DFT results

DFT (LDA) predicts that Au2Zr (space group I4/mmm) has an average volume per atom of 17.8 Å3/atom.
In the lab, NiSe2 (Pa-3) shows a volume of 17.67 Å³/atom (diffraction). MACE-MPA-0 (machine-learned potential) predicts that marcasite-type nickel diselenide has an average volume per atom of 18.1 Å3/atom.
DFT-PBEsol gives Hf4Zr3Ti3Cu2 (space group R-3m) an average volume per atom of 18.9 Å3/atom.
DFT-PBEsol predicts that Al2CaPo4 (space group I422) has an average volume per atom of 32.7 Å3/atom.
DFT-r2SCAN gives Br4I2K2Ti (space group C2/m) an average volume per atom of 35.0 Å3/atom.
DFT-PBEsol gives As3Y2Zr (space group I4/mmm) an average volume per atom of 22.2 Å3/atom.
In experiments on AgGaS2 (I-42d), the volume is 21.30 Å³/atom (diffraction). DFT-r2SCAN gives silver gallium sulfide (space group Pmn21) an average volume per atom of 21.8 Å3/atom.
DFT-PBEsol gives AlGaN2 (space group Pna21) an average volume per atom of 10.9 Å3/atom.
DFT-PBEsol gives KLi2SbSe4 (space group I-42m) an average volume per atom of 26.6 Å3/atom.
DFT-PBEsol gives SbSeZr (space group Immm) an average volume per atom of 22.6 Å3/atom.
DFT-PBEsol gives Br2IInK (space group P1) an average volume per atom of 37.5 Å3/atom.
DFT-PBEsol gives Hf2Ti2NiPd (space group Pmn21) an average volume per atom of 17.0 Å3/atom.
rVV10 gives AgCl4Cs2Li (space group P4mm) an average volume per atom of 29.6 Å3/atom.
DFT (LDA) predicts that Al2HgSe2Te2 (space group P1) has an average volume per atom of 28.0 Å3/atom.
MACE-MPA-0+D3(BJ) (machine-learned potential) predicts that Lu3O12Sb3Te (space group P1) has an average volume per atom of 13.6 Å3/atom.
MACE-MPA-0 (machine-learned potential) gives V2Fe3Pt3 (space group C222) an average volume per atom of 13.6 Å3/atom.
TM predicts that B3CMo4Ta2 (space group Amm2) has an average volume per atom of 11.6 Å3/atom.
DFT-r2SCAN gives LaSr2Te3 (space group P-3m1) an average volume per atom of 36.2 Å3/atom.
HSE06+D3 gives Bi2STeCl2 (space group Cm) an average volume per atom of 31.2 Å3/atom.
MACE-MPA-0 (machine-learned potential) predicts that Se3TeZr2 (space group Cm) has an average volume per atom of 22.8 Å3/atom.
PET-OMat-S (machine-learned potential) predicts that CoCu2Ni (space group R3m) has an average volume per atom of 11.3 Å3/atom.
DFT-PBEsol predicts that Sc3Ga (space group P63/mmc) has an average volume per atom of 20.2 Å3/atom.
PET-MAD-S 1.6 (machine-learned potential) predicts that CdHg4MgS6 (space group Cm) has an average volume per atom of 25.5 Å3/atom.
DFT-PBEsol gives Ag4Al5 (space group P-1) an average volume per atom of 16.2 Å3/atom.